DFT results

CaBeSi [I41md] by DFT-r2SCAN → volume per atom 18.7 Å³ per atom
LaIr2B2 [Fddd] by DFT-PBE → volume per atom 15.5 Å³ per atom
ZrZn [Pm-3m] by DFT-r2SCAN → volume per atom 18.4 Å³ per atom; vs observed: volume 18.56 Å³/atom (diffraction)
CdZn25OS25 [R3] by DFT-r2SCAN → volume per atom 19.4 Å³ per atom